Calculated properties

We ran HSE06@PBE on 2H-SnS2 [P-3m1] (+1.5% biaxial strain in the (0001) plane) (remark: doubtful: the cell may not be fully relaxed) and found that its theoretical smallest direct gap is 2.165 eV. Experimentally, unstrained SnS2 (CdI2 type, P-3m1) has a smallest direct gap of 2.88 eV (single crystal, forbidden direct transitions, optical absorption).

When 3C-SiC is calculated with GW (G0W0@PBE), the theoretical smallest direct gap is 5.618 eV. Experiment gives SiC (F-43m) a smallest direct gap of 6.0 eV (3C, 298 K).

When ordered Cd0.5Zn0.5Te [P-4m2] is calculated with GW (G0W0@LDA), the theoretical smallest direct gap is 1.537 eV.

When AgAlS2 [P3m1] (+1.5% uniaxial strain along [0001], other dimensions held) is calculated with DFT-LDA, the theoretical smallest direct gap is 1.619 eV. Experiment gives unstrained AgAlS2 (I-42d) a band gap of 3.13 eV (single crystal, room-temperature gap).

When rock-salt CsF [Fm-3m] (-1% biaxial strain in the (001) plane) is calculated with DFT (PBEsol), the theoretical smallest direct gap is 5.553 eV.

We ran mBJ on GaBP2 [P-4m2] (+3% biaxial strain in the (001) plane, other dimensions held) and found that its theoretical smallest direct gap is 1.562 eV.

We ran DFT-LDA on zinc-blende GaAs [F-43m] (+2.4% uniaxial strain along [110]) and found that its theoretical smallest direct gap is 0.335 eV. Measurements on unstrained GaAs (zincblende, F-43m) find a band gap of 1.43 eV.

When Mg3ZnO4 [Pm-3m] (-1% biaxial strain in the (001) plane) is calculated with DFT (PBEsol), the theoretical smallest direct gap is 3.470 eV.

We ran r2SCAN+D3(BJ) on wurtzite ZnS (+2% biaxial strain in the (0001) plane) and found that its theoretical smallest direct gap is 2.771 eV. When unstrained ZnS (2H, P63mc) is measured, the band gap is 3.91 eV (2 K, gap at Gamma).

When wurtzite BP (at 2 GPa) is calculated with HSE06@PBE, the theoretical smallest direct gap is 3.599 eV. In experiments on BP (F-43m), the smallest direct gap is 4.25 eV (film, photo- and electroreflectance).

We ran DFT (PBEsol) on rhombohedral KNbO3 [R3m] (-2.25% biaxial strain in the (0001) plane) and found that its theoretical smallest direct gap is 2.742 eV.

When MgO [Fm-3m] (-0.5% biaxial strain in the (001) plane) is calculated with DFT (PBEsol), the theoretical smallest direct gap is 4.689 eV. In the lab, unstrained MgO (Fm-3m) shows a band gap of 7.8 eV.

When B1 SrTe (+3.6% biaxial strain in the (111) plane) is calculated with DFT (PBEsol), the theoretical smallest direct gap is 2.188 eV. Measurements on unstrained SrTe (Fm-3m) find a smallest direct gap of 3.6 eV (optical spectroscopy).

When c-BN (-1.5% biaxial strain in the (001) plane) is calculated with DFT (PBE), the theoretical smallest direct gap is 8.842 eV. Experiment gives BN (hexagonal (h-BN), P63/mmc) a smallest direct gap of 6.4 eV (film, 300 K, photocurrent spectroscopy).

When rock-salt RbF [Fm-3m] (at 3 GPa) is calculated with DFT (PBEsol), the theoretical smallest direct gap is 6.160 eV. As measured, RbF (cubic NaCl, Fm-3m) at ambient pressure has a band gap of 10.0 eV.

When FeSi-type RuSi [P213] is calculated with DFT (PBEsol), the theoretical smallest direct gap is 0.326 eV. In experiments on RuSi (P213), the band gap is 0.26 eV (electrical transport).

We ran GW (G0W0@PBEsol) on C [Fd-3m] (-2% biaxial strain in the (001) plane) and found that its theoretical smallest direct gap is 7.213 eV. In the lab, unstrained C (diamond, Fd-3m) shows a smallest direct gap of 7.3 eV (Γ25'v to Γ15c).

When AlBNP [P3m1] (at 8 GPa) is calculated with GW (G0W0@PBE), the theoretical smallest direct gap is 2.508 eV.

We ran DFT (PBE) on rutile GeO2 (-1.2% biaxial strain in the (001) plane) and found that its theoretical smallest direct gap is 0.914 eV. Experimentally, unstrained GeO2 (rutile, P42/mnm) has a band gap of 4.68 eV (10 K, optical absorption).

We ran GW (G0W0@PBE) on B4 MgSe (at 4.5 GPa) and found that its theoretical smallest direct gap is 4.438 eV. When MgSe (zincblende, F-43m) at ambient pressure is measured, the band gap is 4.0 eV.

We ran revPBE on ordered Ge0.25Si0.75 [Fmm2] (+2% uniaxial strain along [100]) and found that its theoretical smallest direct gap is 0.177 eV.

We ran r2SCAN meta-GGA on NbFeSb half-Heusler and found that its theoretical smallest direct gap is 1.406 eV.

When ordered Ga0.5Al0.5As [I-42d] (on the lattice of GaAlP2) is calculated with DFT-LDA, the theoretical smallest direct gap is 1.144 eV.

We ran DFT (PBEsol) on 2H-CuYO2 [P63/mmc] and found that its theoretical smallest direct gap is 2.721 eV.